SevenNet-0 (machine-learned potential) predicts that BaY2CuO5 (Immm) has a volume of 14 Å³ per atom. Experimentally, BaY2CuO5 (Pnma) has a volume of 13.65 Å³/atom (diffraction).
MACE-MPA-0 (machine-learned potential) gives ordered Pd₂In₀.₅Ga₀.₅ (P6̄m2) (remark: without LO-TO splitting) a top optical phonon of 213 cm⁻¹.
PBE gives hexagonal Pd2Ge (P-62m) (-1.5% biaxial strain in the (0001) plane) a volume of 16 Å³ per atom.
RPBE predicts that rock-salt AlSb (Fm-3m) has a volume of 24 Å³ per atom. In the lab, AlSb (F-43m) shows a volume of 28.86 Å³/atom (diffraction).
PET-OMat-S+D3(BJ) (machine-learned potential) predicts that ordered Ge₂.₅Si₀.₅N₄ (R3̄m) ((0001)-plane biaxial strain: +1.5%) has an energy relative to the unstrained cell of 7.852 meV/atom and a mean in-plane stress, positive in tension of 8.169 GPa.
PET-MAD-S 1.6 (machine-learned potential) gives Nb₅CN₄ (R3̄m) a lowest optical phonon at the zone centre (negative if imaginary) of 84.18 cm⁻¹.
PET-MAD-S 1.6 (machine-learned potential) predicts that ordered In₀.₅Ga₀.₅Te₀.₅Se₀.₅ (P2/m) has a volume of 26 Å³ per atom.
PBEsol predicts that ordered In₀.₅GaAl₀.₅O₃ (R3) has a theoretical band gap of 2.6 eV.
PBEsol gives YScIn2N4 (Cm) (+3% shear strain between [001] and [010]) (remark: doubtful) a hole mass (harmonic mean over directions) of 0.554 m_e.
PBEsol gives Ga₄HfGeSi₂O₁₄ (Cm) a mean electron mass of 0.36 electron masses.
PBE gives a nanosheet of indium monotelluride (InTe) a lattice constant a of 4.380 Å, a mean distance to the nearest neighbour of 2.855 Å, a height between the outermost atoms of 5.600 Å, a shortest distance from In to its first shell of neighbours of 2.825 Å and a longest distance from In to its first shell of neighbours of 2.884 Å.
rev-vdW-DF2 predicts that MnTiO₂Br₂ (Pmm2) ((001)-plane biaxial strain: +2%) has a largest spin moment on one atom of 4.306 μB, an energy relative to the unstrained cell of 7.371 meV/atom and a mean in-plane stress, positive in tension of 3.205 GPa.
r²SCAN gives RuPb2TaO6 (Fm-3m) a density of states within about 0.2 eV of the Fermi level of 0.309 states/eV per atom, a spin polarisation near the Fermi level of -99.78 % and a largest spin moment on one atom of 0.802 μB.
PBE gives Cd5SeTe4 (R3m) (+0.8% biaxial strain in the (0001) plane) an energy relative to the unstrained cell of 0.938 meV/atom and a mean in-plane stress, positive in tension of 0.525 GPa.
PBE gives CuSn₃ (Pm3̄m) (remark: doubtful: it includes the strain energy of another functional's geometry) an energy relative to the P63/mmc structure of 55.63 meV/atom.
HSE06+D3(BJ) predicts that a nanosheet of ordered Ge₀.₅Sn₀.₅S₂ (constrained to the GeSnSe₄ lattice) has a theoretical band gap of 1.9 eV.
PET-OMat-S (machine-learned potential) predicts that ordered ZnSe₀.₈Te₀.₂ (I4̄m2) has a volume of 25 Å³ per atom.
PBE gives Na₂Zn₂SiSe (P4mm) (remark: doubtful: the gap is so narrow that the bands may be inverted) a hole mass (harmonic mean over directions) of 0.229 m_e.
LAK gives Nb₂CN (P4/mmm) (uniaxial strain ε = +4.5% along [100]) a volume of 11 Å³ per atom.
LDA gives H₄InNF₄ (I4/mcm) a volume of 10 Å³ per atom.
LAK gives Hf3VO8 (P-4m2) (at 6 GPa) a largest spin moment on one atom of 1.099 μB.
PBE gives zinc-blende AlAs (F-43m) a volume of 23 Å³ per atom. In the lab, AlAs (F-43m) shows a volume of 22.67 Å³/atom (diffraction).
LAK predicts that ordered NaTa₀.₅Nb₀.₅O₃ (Fm3̄m) (remark: doubtful) has a hole mass (harmonic mean over directions) of 1.609 m_e.
r²SCAN+rVV10 predicts that trigonal tellurium has a volume of 34 Å³ per atom. Experimentally, Te (P3121) has a volume of 33.99 Å³/atom (diffraction).